Volume: calculated and measured

NiBr2 (R-3m). Calculations give 21.29 Å³/atom with LDA, 21.78 Å³/atom with vdW-DF-C09, 23.29 Å³/atom with r2SCAN+rVV10, 27.75 Å³/atom with PBE and 22.9 Å³/atom with PET-OMat-S+D3(BJ) (machine-learned potential). Experiment gives 24.21 Å³/atom (diffraction).

TaGa3 (I4/mmm). Calculations give 15 Å³/atom with LDA, 15.55 Å³/atom with r²SCAN, 15.68 Å³/atom with MACE-MPA-0 (machine-learned potential), 15.39 Å³/atom with PBEsol and 16.28 Å³/atom with optB88-vdW. Measurements give 16.05 Å³/atom (diffraction).

LiCd2(SeO3)2(OH) (P21/c). Calculations give 13.22 Å³/atom with r²SCAN. In the lab it is 13.23 Å³/atom (diffraction).

Zn6Sb5 (R-3c). Calculations give 23.4 Å³/atom with r2SCAN+rVV10. Measurements give 24.37 Å³/atom (diffraction).